Formula & Space group & lab value & Method & ΔH_f [eV/atom] \\
\hline
La-Pb compound La4Pb3 & I-43d, no. 220 & formation enthalpy -489.1 kJ/mol (300 K, direct isoperibol calorimetry) & r²SCAN & -0.85 \\
MgNiO3 & P-31c & - & r2SCAN+rVV10 & -1.78 \\
copper vanadium oxide Cu3VO4 & C222, no. 21 & - & r2SCAN+U & -1.28 \\
Nb7SeS2 & C2/m, no. 12 & - & r²SCAN & -0.57 \\
Lu8Si4O21 & P1, no. 1 & - & r²SCAN & -3.45 \\
Y3Hf2N5 & C2/m & - & r²SCAN & -1.97 \\
lithium cadmium aluminum telluride LiCdAlTe3 & Cm, no. 8 & - & HSE06 & -0.75 \\
Ti-Cu-Ag compound TiCuAg2 & P4/nmm, no. 129 & - & r²SCAN & -0.02 \\
lithium tungsten oxide Li4WO5 & P-1, no. 2 & - & r²SCAN & -2.40 \\
iridium gallium germanide IrGaGe & R-3m, no. 166 & - & PBEsol & -0.29 \\
AuHf2P3O12 & R-3c, no. 167 & - & r²SCAN & -2.68 \\
K2Mo3Te4 & Pm-3m & - & r²SCAN & -0.55 \\